HSE predicts that ZnC4H4S4 (C2) has a calculated electronic band gap of 3.25 eV.
GW (G0W0 from r²SCAN) gives AlGaO3 (Cm) a calculated electronic band gap of 5.77 eV. When AlGaO3 (alloy, R-3c) is measured, the band gap is 6.45 eV (film, XPS energy-loss onset).
LDA predicts that Ga2SrBa2 (P-3m1) has an average volume per atom of 34.6 A^3/atom.
WC gives zinc blende boron nitride a calculated electronic band gap of 4.34 eV. In the lab, it shows a band gap of 6.4 eV (zincblende, 300 K, indirect).
GGA-PBEsol predicts that PbZrSrO5 (P-1) (remark: doubtful) has a mean clamped-ion dielectric constant of 5.276 and a directionally averaged long-wavelength refractive index of 2.297.
rigid-ion Morse (force field) predicts that MgSnO3 (R32) has an average volume per atom of 11.4 A^3/atom.
PBEsol+D3(BJ) gives BaBeSbH (P3m1) a mh* (harmonic average over directions) of 1.606 m₀.
PET-OMAD-S+D3(BJ) (machine-learned potential) predicts that SrSb2SnO6 (R3) (+4.5% [0001] uniaxial strain) (remark: doubtful: it relaxed to a cell whose proportions differ from the given one's by over 8%) has an average volume per atom of 15.3 A^3/atom.
EAM (force field) predicts that PtCu (P4/nmm) has an average volume per atom of 13.0 A^3/atom.
LDA gives BaAu2SnTe4 (I222) (remark: doubtful: the gap is so narrow that the bands may be crossed or inverted) a calculated electronic band gap of 0.12 eV.
GGA-PBEsol predicts that Hf3Si5C8 (P3m1) (remark: without LO-TO splitting) has a highest optical phonon frequency at Γ of 883 cm^-1.
GGA-PBEsol predicts that Ga2MgSiAs4 (I-42m) (remark: doubtful) has an εs of 14.7.